First-principles data

According to DFT-PBEsol, ordered ScIn0.5Ga0.5O3 (space group R3) (biaxial ε_∥ = -1.2%, (0001) plane) has a calculated energy band gap of 3.30 eV.
According to DFT-PBEsol, ordered Ta0.4Nb0.6P (space group C2/m) has an E_form of -0.64 eV per atom.
According to DFT-PBEsol, NaLiFe2F6 (space group Amm2) (-2% uniaxial strain along [001]) has a total magnetic moment per atom of 0.80 μB/atom.
At the PET-OMAD-S (machine-learned potential) level, ordered Sc0.75Al0.125In0.125N (space group P2/m) (+1% strain applied along the [010] axis) shows a volume per atom of 11.0 Å^3/atom.
At the RPBE level, TiPt3Al6 (space group Amm2) (at 5 GPa) shows a total magnetic moment per atom of 0.11 μB/atom.
According to DFT-PBE, BaGeSi3O9 (space group P-6c2) has a harmonic average of the effective mass of holes over crystal directions of 2.268 m0.
According to HSE03, VNbO4 (space group P-4m2) has a total magnetic moment per atom of 0.33 μB/atom.
At the PET-OMat-S (machine-learned potential) level, ordered HgS0.5Se0.25Te0.25 (space group P3m1) (biaxial ε_∥ = -2%, (11-20) plane) shows a volume per atom of 29.8 Å^3/atom.
At the DFT-PBEsol level, trirutile-type Li2TiF6 (biaxial ε_∥ = -3%, (001) plane) shows a volume per atom of 10.2 Å^3/atom. In experiments on unstrained Li2TiF6 (P42/mnm), the volume is 10.64 Å³/atom (diffraction).
According to DFT-PBEsol, a 2D sheet of Sn2PNCl2 has an average electron effective mass of 0.18 m0.
According to DFT-r2SCAN, ordered PbZr0.5Ti0.5O3 (space group Pmm2) (remark: doubtful: it includes the strain energy of another functional's geometry) has an E_form of -2.67 eV per atom.
At the DFT (LDA) level, AgCu2Sn (space group F-43m) shows an E_form of 0.13 eV per atom.
At the DFT-r2SCAN level, PdZnAl6 (space group Pmmm) shows a density of states N(E) averaged over approximately E_F ± 0.2 eV of 0.325 states/eV per atom.
According to DFT-PBE, BaPbH6 (space group R-3m) (external pressure of 4 GPa) (remark: doubtful) has a density of states N(E) averaged over approximately E_F ± 0.2 eV of 0.019 states/eV per atom.
According to DFT (LDA), ordered Hg0.5Mg0.5S (space group P3m1) has an average electron effective mass of 0.11 m0.
According to DFT-PBEsol, CuPtMn2 (space group F-43m) (remark: not the ground state; doubtful) has a density of states N(E) averaged over approximately E_F ± 0.2 eV of 0.555 states/eV per atom and a spin polarisation near the Fermi level of 46.37 %.
At the DFT-r2SCAN level, HfGe2Si3N8 (space group Pm) (biaxial ε_∥ = -0.8%, (100) plane) shows a calculated energy band gap of 3.10 eV.
According to DFT (LDA), YNbO4 (space group P-4m2) (external pressure of 15 GPa) has a volume per atom of 10.4 Å^3/atom. In the lab, YNbO4 (C2/c) at ambient pressure shows a volume of 12.22 Å³/atom (diffraction).
At the PET-OMat-S (machine-learned potential) level, ordered CdTe0.5S0.5 (space group P4/mmm) shows a second-order elastic constant C44 of 21.55 GPa, a Poisson's ratio from the Hill-averaged bulk and shear moduli of 0.292, a polycrystalline P-wave velocity of 3.713 km/s, a polycrystalline transverse sound velocity of 2.011 km/s and a Debye temperature derived from elastic moduli of 228.1 K.
According to PBE0@PBE, LaYAl2O6 (space group R32) has a calculated energy band gap of 7.40 eV.
According to DFT-PBE, CuBiCl4 (space group R-3m) has a volume per atom of 25.1 Å^3/atom.
According to DFT-PBEsol, Pd3Ni4 (space group R-3m) (AFM, alternating (11-20) planes) (remark: doubtful) has a density of states N(E) averaged over approximately E_F ± 0.4 eV of 1.930 states/eV per atom.
At the DFT-PBEsol level, MnP-type PtSi (+0.5% strain applied along the [100] axis) shows a longest Si bond length in the first coordination shell of 2.864 Å and a mean transverse strain ε_trans of -0.155 %.
At the PET-OMAD-S (machine-learned potential) level, Cd2Zn6SeS5Te2 (space group Cmm2) (+2% biaxial strain in the (001) plane) shows a strain energy of 4.143 meV/atom and an average in-plane stress (tensile positive) of 1.397 GPa.
According to PBEsol+D3, CaSe2 (space group I4/mmm) (+1% strain applied along the [001] axis) has a frequency of the lowest Γ-point optical mode (negative values denote imaginary frequencies) of -25.78 cm⁻¹.
According to DFT (LDA), a 2D sheet of InS (in-plane strain: +0.5%, biaxial) has an E_vac − E_VBM of 5.92 eV.
At the r2SCAN+D3(BJ) level, a 2D sheet of ScAsSe2Te (remark: doubtful) shows an E_vac − E_VBM of 4.67 eV.
At the DFT-r2SCAN level, ordered Ga0.25Al0.75N (space group Pm) (biaxial ε_∥ = -2%, (010) plane) (remark: without LO-TO splitting) shows a highest Γ-point phonon frequency of 770 cm⁻¹.
According to PET-MAD-S 1.6+D3(BJ) (machine-learned potential), ordered In0.75Al0.25As (space group Cm) (+1% strain applied along the [100] axis) has a volume per atom of 26.6 Å^3/atom.
At the rev-vdW-DF2 level, PbSi2C2Sn (space group P3m1) shows a volume per atom of 16.9 Å^3/atom.
According to DFT-r2SCAN, SnGe4Si7 (space group Cm) (+2.25% strain applied along the [010] axis) has a harmonic average of the effective mass of holes over crystal directions of 0.163 m0, a strain energy of 4.997 meV/atom and a stress along the uniaxial loading direction (positive for tension) of 3.189 GPa.
According to MS2, willemite-II Si3N4 (space group I-43d) has an energy per atom referenced to the P63/m structure of 92.53 meV/atom.